Computed values

compound  symmetry  system  functional  calculated direct band gap [eV]  expt.
ScAlO3  R3c  at 2 GPa  B3LYP  7.047  -
MoWO6  P4mm  -  DFT (r2SCAN)  0.473  -
InTe  C2/m  -  HSE06@PBE  0.598  InTe (tetragonal TlSe-type, I4/mcm): band gap 0.4 eV (77 K, scanning tunnelling spectroscopy)
cesium sodium indium chloride (Cs2NaInCl6)  Fm-3m, #225  -  hybrid DFT (HSE06)  4.648  optical gap 4.9 eV (powder, UV-vis absorption)